DFT results

Q: What does r²SCAN give for Ba4InBi4 [P-43n, no. 218]?
A: The E_f is -1.0 eV atom⁻¹.

Q: What does Boltzmann equation in PET-MAD, on a structure that the potential relaxed and DFT didn't give for MgGaAlTe4 [I-4, no. 82] (temperature: 300)?
A: The proportion of lattice thermal conductivity due to interband phonon tunnelling at 300 K (Boltzmann transport, machine-learned interatomic potential) is 0.64 %, the relative contribution of four-phonon processes to the scattering of heat-carrying modes at 300 K, from the Boltzmann transport equation with a machine-learned potential is 8.4 %, the MLIP-BTE mean free path Λ_50 at 50% thermal conductivity accumulation at 300 K is 96.8 nm, the lattice thermal conductivity κ_a at 300 K (Boltzmann transport, ML potential) is 4.64 W/(m K), the bb component of the lattice thermal conductivity tensor at 300 K (BTE with MLIP force constants) is 4.64 W/(m K) and the c-axis phonon thermal conductivity κ_ph at T = 300 K (Boltzmann transport equation, MLFF) is 6.51 W/(m K).

Task: estimate the Boltzmann equation in r²SCAN result for MgCd3S4 [P-43m, no. 215].
Answer: coherence fraction κ_C/(κ_P + κ_C) at 300 K from r2SCAN BTE calculations 1.54 %, r2SCAN Boltzmann-transport lattice thermal conductivity anisotropy (highest/lowest direction) at 300 K 1.00, smallest eigenvalue of the κ_L tensor at 300 K (r2SCAN-BTE) 8.85 W/(m K), mean relative phonon linewidth at 300 K (BTE, r2SCAN) 1.46 % and lattice thermal conductivity (κ_xx + κ_yy + κ_zz)/3 at 300 K in r2SCAN 8.85 W/(m K)

Q: What does r²SCAN give for CaCd(CO3)2 [R-3]?
A: The a-axis lattice thermal conductivity at 300 K (r2SCAN, phonon BTE) is 3.39 W/(m K), the lattice contribution to the thermal conductivity along b at 300 K (Boltzmann transport, r2SCAN meta-GGA) is 3.39 W/(m K), the lattice thermal conductivity along [001] at 300 K obtained by solving the BTE with r2SCAN force constants is 2.87 W/(m K), the mean free path above which phonons carry half of the heat at 300 K (Boltzmann transport, r²SCAN) is 17.7 nm, the Tr(κ_L)/3 of the isotopically pure material at 300 K (BTE, r2SCAN functional) is 3.24 W/(m K) and the four-phonon scattering fraction for heat-carrying modes at 300 K from the Boltzmann transport equation with r2SCAN is 22.8 %.

Task: estimate the r²SCAN result for Mg2CdWO6 [P21, no. 4].
Answer: shear modulus of elasticity 75 GPa and tensile modulus 194 GPa

Q: What does HSE give for RuAl3 [P42/mnm, no. 136]?
A: The a-axis lattice thermal conductivity at 300 K (BTE, HSE06) is 9.65 W/(m K), the lattice thermal conductivity κ_b at 300 K from HSE06 BTE calculations is 9.65 W/(m K), the BTE-predicted c-direction phonon thermal conductivity κ_ph at 300 K in HSE06 is 7.50 W/(m K), the HSE06 BTE mean free path Λ_50 at 50% thermal conductivity accumulation at 300 K is 66.3 nm, the average isotopically pure lattice thermal conductivity at 300 K (BTE, HSE06) is 9.06 W/(m K) and the four-phonon scattering rate normalized to the total rate for heat-carrying phonons at 300 K (BTE at the HSE06 level) is 3.6 %.

Q: What does anisotropic Eliashberg theory in r²SCAN give for La3RuAg [Pnma, no. 62]?
A: The anisotropic Eliashberg T_c (r2SCAN, with any spin-orbit correction) is 2.6 K.

Task: estimate the HSE result for SnW2O8 [P2/c, no. 13].
Answer: E_f -1.9 eV atom⁻¹

Task: estimate the r²SCAN+rVV10 with independent particles and HSE06's gap result for cesium hexachlororhenate(IV) (Cs2ReCl6) [Fm-3m, no. 225] (gap: HSE06, wavelength: 589, thickness: 500).
Answer: linear absorption coefficient at a wavelength of 589 nm 0.00 per μm, maximum theoretical power conversion efficiency (PCE) of a solar absorber layer 500 nm thick 1.2 %, independent-particle electronic dielectric constant 3.38 and Abbe coefficient 22.5

Q: What does HSE06, on the structure from r²SCAN+rVV10, of the electrons alone, at long wavelengths give for SiAsS [P-1, no. 2]?
A: The optical birefringence from the HSE06 hybrid functional is 0.580 and the refractive index n (HSE06) is 2.541.

Task: estimate the HSE result for rhombohedral bismuth iron oxide.
Answer: calculated minimum direct band gap 3.48 eV and calculated fundamental gap including spin–orbit effects 3.39 eV

Task: estimate the r²SCAN result for Ti3Cu4Al2 [P-3m1].
Answer: bulk elastic modulus 140 GPa

Q: What does r²SCAN give for Ti3Ni4Al2 [I4/mmm, no. 139]?
A: The bulk elastic modulus is 163 GPa.

Task: estimate the r²SCAN+U result for Cu3Mg2O5 [Cmmm].
Answer: calculated Kane energy E_P of the lowest direct interband transition 0.00 eV, calculated optical absorption edge minus bandgap 0.46 eV, refractive-index anisotropy at 589 nm 2.781 and 589 nm refractive index 3.56

Q: What does GGA-PBEsol give for cubic Sc3In?
A: The average phonon-limited current spin polarization is -49 %, the maximum current spin polarization in any direction (electron–phonon scattering only) is 49 %, the absolute value of the average spin polarisation of the phonon-limited current is 49 % and the phonon contribution to the resistivity at T = 300 K along the best-conducting axis is 41.36 μΩ cm.

Task: estimate the r²SCAN, from the optical spectrum result for Y3Se4 [R3m].
Answer: ω_p,intra 2.58 eV

Task: estimate the r²SCAN+rVV10 result for Li2SnSe3 [Cc].
Answer: max. AOFM for longitudinal acoustic waves 37.40 10⁻¹⁵ s³/kg, highest value of the Brillouin figure n⁷p²/(ρv) 465.7 10⁻⁹ m² s/kg, pressure coefficient of the mean refractive index 23.29 10⁻³ per GPa and stress-optical constant C_max 25.5 per TPa

Q: What does r²SCAN+rVV10 give for the (021) surface of NaAuIn2 [Cmcm]?
A: The surface energy per unit area is 0.8 J m-2.

Q: What does Boltzmann equation in the hybrid HSE06, with Au's mass set to 45 give for Sc7Au2Te2 [Imm2, no. 44] (temperature: 300, mass of: Au, mass: 45.0) (remark: without scattering by electrons; metallic, and in good metals electrons carry most of the heat; the lattice part leaves out scattering by electrons, so may be too high)?
A: The average lattice thermal conductivity at 300 K from the Boltzmann transport equation (HSE06, mass of one element changed) is 2.36 W/(m K), the phonon thermal conductivity κ_ph in the best heat-conducting direction at 300 K from HSE06 Boltzmann transport, with the mass of one atomic species altered is 2.80 W/(m K), the lattice thermal conductivity along the least conductive direction at 300 K (BTE, HSE06, atomic mass of one element changed) is 1.93 W/(m K), the lattice thermal conductivity anisotropy ratio κ_max/κ_min at 300 K (BTE, HSE06, one element's mass changed) is 1.45, the average κ_L without isotope scattering at 300 K (HSE06 BTE, one element's mass modified) is 2.37 W/(m K) and the HSE06 phonon BTE thermal conductivity in the a direction at 300 K with a modified mass for one atomic species is 2.80 W/(m K).

Q: What does r²SCAN give for Ba2NiTeO6 [R-3m, no. 166]?
A: The V/N is 14 Å³ per atom.
In experiments on Ba2NiTeO6 (R-3m), the volume is 13.87 Å³/atom (diffraction).

Task: estimate the r²SCAN result for Fe5Si3 [P63/mcm].
Answer: maximum local moment m_max 2.46 μ_B, magnetic polarization J 0.00 T, absolute spin polarisation at the Fermi level 0.00 % and energy advantage of parallel spin alignment over the best alternative arrangement -11 meV per magnetic atom
In experiments on Fe5Si3 (P63/mcm), the ordered moment is 1.05 μB (D8_8 (Mn5Si3 type), for Fe, 0 K, 4d site) and the saturation magnetisation is 0.75 T.

Q: What does HSE give for lithium aluminum molybdate (LiAlMo2O8) [P-1, no. 2] (remark: without LO-TO splitting)?
A: The highest Γ-point phonon frequency is 1041 cm^-1.

Q: What does HSE give for K2HgSnTe4 [I-42m, no. 121]?
A: The a-axis lattice thermal conductivity at 300 K (BTE, HSE06) is 0.33 W/(m K), the lattice thermal conductivity κ_b at 300 K from HSE06 BTE calculations is 0.33 W/(m K), the BTE-predicted c-direction phonon thermal conductivity κ_ph at 300 K in HSE06 is 1.07 W/(m K), the HSE06 BTE mean free path Λ_50 at 50% thermal conductivity accumulation at 300 K is 10.4 nm, the average isotopically pure lattice thermal conductivity at 300 K (BTE, HSE06) is 0.58 W/(m K) and the four-phonon scattering rate normalized to the total rate for heat-carrying phonons at 300 K (BTE at the HSE06 level) is 15.3 %.

Task: estimate the r²SCAN result for the (11-20) surface of stillwellite-type NdSiBO5 [P31, no. 144].
Answer: surface energy per unit area 1.0 J m-2

Task: estimate the r²SCAN result for MnCoB3 [Cmcm, no. 63].
Answer: avg. imaginary dielectric constant from band-to-band transitions (800–2500 nm) 32.6, spectrally averaged (700–1350 nm) volume-normalised absorption of a small nanosphere in water 4.4 μm² per μm³ and spectrally averaged (400–700 nm) volume-normalised absorption of a small nanosphere in water 14.8 μm² per μm³

Task: estimate the r²SCAN+U result for K2Cu(CO3)2 [Fdd2, no. 43].
Answer: maximum local moment m_max 0.69 μ_B, magnetic polarization J 0.08 T and energy advantage of parallel spin alignment over the best alternative arrangement 1 meV per magnetic atom

Task: estimate the HSE result for Tm2Mn2O7 [Fd-3m, no. 227].
Answer: maximum phonon frequency ω_max at Γ (HSE06, no NAC) 753 cm^-1, Raman scattering efficiency of the strongest peak above 50 cm⁻¹ (HSE06) 717.7 10⁻⁹ per cm and steradian, total Raman dS/dΩ (HSE06, non-LO modes with ω > 50 cm⁻¹) 1280.4 10⁻⁹ per cm and steradian, integrated intensity of the strongest Raman mode normalized to the total spectral area, calculated with HSE06 56 % and position of the strongest Raman peak (HSE06) 535 cm^-1
Experimentally, it has a highest zone-centre phonon of 597 cm⁻¹ (powder, Raman).

Q: What does r²SCAN+rVV10 give for Ca2CdAs2 [Cmc21, no. 36]?
A: The a-axis lattice thermal conductivity at 300 K (r2SCAN, phonon BTE) is 2.65 W/(m K), the lattice contribution to the thermal conductivity along b at 300 K (Boltzmann transport, r2SCAN meta-GGA) is 1.53 W/(m K), the lattice thermal conductivity along [001] at 300 K obtained by solving the BTE with r2SCAN force constants is 1.79 W/(m K), the mean free path above which phonons carry half of the heat at 300 K (Boltzmann transport, r²SCAN) is 37.4 nm, the Tr(κ_L)/3 of the isotopically pure material at 300 K (BTE, r2SCAN functional) is 2.00 W/(m K) and the four-phonon scattering fraction for heat-carrying modes at 300 K from the Boltzmann transport equation with r2SCAN is 5.0 %.

Q: What does Slack's formula on r²SCAN's elastic constants give for Gd4O4Se3 [Amm2]?
A: The phonon thermal conductivity at T = 300 K (Slack model) is 2.2 W/(m K).

Q: What does r²SCAN give for Hf2V2C3 [C2/m]?
A: The E_f is -0.8 eV atom⁻¹.

Q: What does r²SCAN give for HfZr3N4 [Pm-3m, no. 221]?
A: The crystal density is 8.84 g/cm^3, the energy above the lowest-energy combination of other phases is 40 meV per atom, the cohesive energy per atom is 7.24 eV atom⁻¹ and the N(E_F) is 0.32 per eV per atom.

Q: What does r²SCAN+rVV10 give for the (1-31) surface of Ti2ON2 [P1]?
A: The surface energy per unit area is 1.5 J m-2.